First-principles data

RhAl (P3m1) was studied in PET-OMat-S (machine-learned potential), where its Hill-averaged shear modulus G_H equals 58.58 GPa, its aggregate Young's modulus Y (VRH) equals 154.1 GPa, its C11 equals 230.8 GPa, its C12 equals 78.83 GPa, its C13 equals 80.55 GPa and its C33 equals 324.1 GPa.
hafnium silicon selenide (P4/nmm) (+1% (001) biaxial strain) was studied in PBEsol, where its lowest zone-center optical phonon frequency (negative if imaginary) equals 92.39 cm⁻¹.
Within SevenNet-l3i5+D3(BJ) (machine-learned potential), CdZn4SSe4 (Imm2) is found to have an average volume per atom of 23.2 Å³ per atom.
gallium antimonide (I-4m2) was studied in LDA, where its DOS near E_F (about ±0.2 eV) equals 0.397 states/eV per atom and its mean Fermi velocity ⟨v_F⟩ equals 11.80 10⁵ m/s.
Within PBEsol, Si3C (P-4m2) is found to have a DOS near E_F (about ±0.2 eV) of 0.150 states/eV per atom and a mean Fermi velocity ⟨v_F⟩ of 4.037 10⁵ m/s.
YGaInN3 (P3m1) was studied in r²SCAN+rVV10, where its Hill-averaged shear modulus G_H equals 73.22 GPa, its aggregate Young's modulus Y (VRH) equals 194.7 GPa, its C11 equals 314.8 GPa, its C12 equals 159.6 GPa and its C13 equals 99.39 GPa.
Within PBEsol, B2 cobalt aluminide is found to have a bulk modulus B of 195 GPa. As measured, it has a bulk modulus of 162 GPa.
Fe2CoNiB4 (Pm) (-0.5% biaxial strain in the (100) plane) was studied in MACE-MPA-0 (machine-learned potential), where its E_strain equals 0.527 meV/atom and its mean in-plane stress σ_∥ (positive = tensile) equals -2.206 GPa.
Within r2SCAN, Rb2SnF6 (Fm-3m) is found to have an average volume per atom of 18.3 Å³ per atom.
Within PBEsol, LuVAg (Fmm2) is found to have a magnetic moment of 0.00 μB/atom.
delafossite silver indium oxide was studied in PET-OMat-S (machine-learned potential) (remark: without LO-TO splitting), where its highest-frequency Γ mode without LO–TO splitting equals 564 cm⁻¹. Experimentally, it has a highest zone-centre phonon of 614 cm⁻¹ (3-layer polytype, powder, Raman).
Within PBE, Cr2Ni3B6 (Amm2) is found to have a lattice parameter a of 2.946 Å, a b of 2.958 Å and a lattice parameter c of 20.07 Å.
Within PBEsol, ordered Ga0.5Al1.5O3 (Cm) (+0.75% (001) biaxial strain) is found to have an E_strain of 1.134 meV/atom and a mean in-plane stress σ_∥ (positive = tensile) of 2.814 GPa.
Within MS2, SnSiGe2O8 (P-1) (-0.5% biaxial strain in the (001) plane) is found to have an electron effective mass of 0.26 mₑ.
Within AM05, cubic perovskite AlBiO3 (under an applied pressure of 5 GPa) (remark: doubtful) is found to have a hole eff. mass (directional harmonic avg.) of 1.186 mₑ.
cubic lanthanum oxide (+0.8% (111) biaxial strain) was studied in r²SCAN+D3(BJ), where its average volume per atom equals 18.4 Å³ per atom. In the lab, unstrained La2O3 (Ia-3) shows a volume of 18.62 Å³/atom (diffraction).
Within r2SCAN, CrSn7Ge2O20 (C2/m) is found to have a magnetic moment of 0.07 μB/atom.
Within SevenNet-0 (machine-learned potential), InNaS (P4/mmm) is found to have an average volume per atom of 28.3 Å³ per atom.
Within PBEsol, La8N4Te3Se3 (Pm) is found to have a hole eff. mass (directional harmonic avg.) of 0.816 mₑ.
Within HSE06@PBE, Na2LiAg2F5 (Imm2) is found to have a theoretical band gap E_g of 2.68 eV.
Within PET-OMat-S+D3(BJ) (machine-learned potential), Ga3Al3PAs5 (P3m1) is found to have a C44 of 36.42 GPa, a Poisson's ratio (Hill) of 0.260, a Vickers hardness H_V from an empirical formula of 6.221 GPa, a longitudinal sound velocity v_l (polycrystalline) of 5.434 km s⁻¹, a S-wave velocity of the polycrystalline material of 3.096 km s⁻¹ and an elastic Debye temperature θ_D of 363.4 K.
Y2Al3BN6 (Cm) (using the In2Al3BN6 cell parameters) was studied in r2SCAN, where its mean nearest-neighbour distance equals 1.812 Å and its mean Y-site bond distance (CN = 4) equals 2.207 Å.
Within PBEsol, HgMnTe2 (P-4m2) (remark: not the ground state; doubtful) is found to have a DOS near E_F (about ±0.2 eV) of 0.118 states/eV per atom and a spin polarization near the Fermi level of 5.19 %.
GaAlO3 (R32) (-1% biaxial strain in the (0001) plane) was studied in HSE06@PBE, where its theoretical band gap E_g equals 6.04 eV. In experiments on GaAlO3 (alloy, R-3c), the band gap is 6.45 eV (film, XPS energy-loss onset).
CaMgCl4 (C2/m) (+1% uniaxial strain parallel to [010]) was studied in r²SCAN+D4 (remark: doubtful: it includes the strain energy of another functional's geometry), where its E_strain equals 0.298 meV/atom.
Within PBEsol, Ti2ZrVSi4 (Pmmm) is found to have a theoretical band gap E_g of 0.00 eV.
C15 HfZn2 (Fd-3m) was studied in PET-OMat-S (machine-learned potential), where its average volume per atom equals 16.5 Å³ per atom. In experiments on it, the volume is 16.34 Å³/atom (diffraction).
ordered Cd0.5Hg0.5S (P4/mmm) was studied in PET-MAD-S 1.6 (machine-learned potential), where its C44 equals 30.20 GPa.
A sheet of SnSe2 was studied in PBE, where its formation energy from the elements equals -0.34 eV/atom.
AgIn2 (P6/mmm) was studied in PBEsol (remark: doubtful), where its DOS near E_F (about ±0.2 eV) equals 0.397 states/eV per atom.
gamma-cesium lead bromide was studied in PBE, where its formation energy from the elements equals -1.41 eV/atom.
Within LDA, Ni2In3 (P-3m1) (+1% biaxial strain in the (11-20) plane) is found to have an average volume per atom of 17.1 Å³ per atom. In the lab, unstrained Ni2In3 (P-3m1) shows a volume of 17.65 Å³/atom (diffraction).